{"compound": "theta-aluminium oxide", "method": "PBEsol", "volume [Å³ per atom]": 9.5, "observed": "volume = 9.37 Å³/atom (diffraction)"}